According to PET-OMat-S (machine-learned potential), hexagonal tungsten mononitride (WN) (P-6m2, no. 187) (on the lattice of NbN) has a lowest optical phonon at the zone centre (negative if imaginary) of 247.5 cm⁻¹.
According to LDA, a freestanding sheet of tin monoselenide (SnSe) (+1.5% biaxial strain in its plane) has a lowest optical phonon at the zone centre (negative if imaginary) of 44.69 cm⁻¹.
At the vdW-DF level, SnOS (P3m1) (on the lattice of PtOS) shows a lowest optical phonon at the zone centre (negative if imaginary) of 263.5 cm⁻¹.
At the LDA level, a freestanding sheet of vanadium ditelluride (VTe2) shows a lowest optical phonon at the zone centre (negative if imaginary) of 103.0 cm⁻¹.
According to SevenNet-0+D3(BJ) (machine-learned potential), a freestanding sheet of tungsten disulphide (WS2) (-2% biaxial strain in its plane) has a lowest optical phonon at the zone centre (negative if imaginary) of 214.5 cm⁻¹.
According to PBEsol, trigonal MgCd3Zn2S6 (P3m1, no. 156) has a lowest optical phonon at the zone centre (negative if imaginary) of 27.73 cm⁻¹, a mean electronic relative permittivity of 5.828 and a long-wavelength refractive index (mean over directions) of 2.414.
According to MACE-MPA-0 (machine-learned potential), SnGe3Si2N8 (Pm) has a lowest optical phonon at the zone centre (negative if imaginary) of 87.59 cm⁻¹.
At the LDA level, ScIn3O6 (R3) shows a lowest optical phonon at the zone centre (negative if imaginary) of 137.1 cm⁻¹.
According to PBE, tetragonal GeSi2N4 (I-42d, no. 122) has a lowest optical phonon at the zone centre (negative if imaginary) of 200.8 cm⁻¹, a mean electronic relative permittivity of 5.082, a long-wavelength refractive index (mean over directions) of 2.254 and a birefringence (extraordinary less ordinary index) of 0.000.
According to MACE-MPA-0 (machine-learned potential), rhombohedral NaLiNb2S6 (R32, no. 155) has a lowest optical phonon at the zone centre (negative if imaginary) of -141.7 cm⁻¹.
According to vdW-DF2, tetragonal HgPbSe2 (P4/mmm, no. 123) has a lowest optical phonon at the zone centre (negative if imaginary) of 16.46 cm⁻¹.
At the r²SCAN level, a freestanding sheet of MoSSe (+1.5% biaxial strain in its plane) shows a lowest optical phonon at the zone centre (negative if imaginary) of 127.6 cm⁻¹.
At the SevenNet-0 (machine-learned potential) level, a freestanding sheet of carbon (C) (-1.2% biaxial strain in its plane) shows a lowest optical phonon at the zone centre (negative if imaginary) of 848.2 cm⁻¹.
According to PBEsol, delta1-molybdenum mononitride has a lowest optical phonon at the zone centre (negative if imaginary) of 502.7 cm⁻¹.
At the PBE+D3 level, trigonal InBNP (P3m1, no. 156) (at 4 GPa) shows a lowest optical phonon at the zone centre (negative if imaginary) of 129.0 cm⁻¹.
According to SevenNet-l3i5 (machine-learned potential), rhombohedral Hg2SeTe (R3m, no. 160) has a lowest optical phonon at the zone centre (negative if imaginary) of 19.85 cm⁻¹.
At the rigid-ion Morse (force field) level, orthorhombic BaCaTi2O6 (Cmcm, no. 63) (remark: doubtful) shows a lowest optical phonon at the zone centre (negative if imaginary) of 88.03 cm⁻¹.
According to MACE-MPA-0+D3(BJ) (machine-learned potential), hexagonal B2NP (P-6m2, no. 187) (remark: doubtful: it relaxed to a cell whose proportions differ from the given one's by over 8%) has a lowest optical phonon at the zone centre (negative if imaginary) of -196.0 cm⁻¹.
According to PET-MAD-S 1.6 (machine-learned potential), MgWO4 (I41/amd) has a lowest optical phonon at the zone centre (negative if imaginary) of -44.46 cm⁻¹.
According to PBEsol, cubic STO (Pm-3m, no. 221) (-1.5% uniaxial strain along [001]) has a lowest optical phonon at the zone centre (negative if imaginary) of -102.9 cm⁻¹ and a mean electronic relative permittivity of 6.342. In experiments on unstrained SrTiO3 (Pm-3m), the electronic permittivity is 5.8 (powder, infrared reflectivity fit).
According to PBE, hexagonal HfTiN2 (P-6m2, no. 187) has a lowest optical phonon at the zone centre (negative if imaginary) of 181.2 cm⁻¹.
At the PBE level, hexagonal InBN2 (P-6m2, no. 187) shows a lowest optical phonon at the zone centre (negative if imaginary) of -668.4 cm⁻¹.
According to MACE-MPA-0 (machine-learned potential), rhombohedral BaAl2NbO6 (R32, no. 155) has a lowest optical phonon at the zone centre (negative if imaginary) of -287.4 cm⁻¹.
According to PBE, zinc-blende aluminium phosphide (F-43m, no. 216) (-1.5% uniaxial strain along [001]) has a lowest optical phonon at the zone centre (negative if imaginary) of 427.3 cm⁻¹, a mean electronic relative permittivity of 8.139, a long-wavelength refractive index (mean over directions) of 2.853 and a birefringence (extraordinary less ordinary index) of -0.018. In the lab, unstrained AlP (cubic, F-43m) shows an electronic permittivity of 7.6. In the lab, unstrained AlP (zincblende, F-43m) shows a refractive index of 3 (298 K).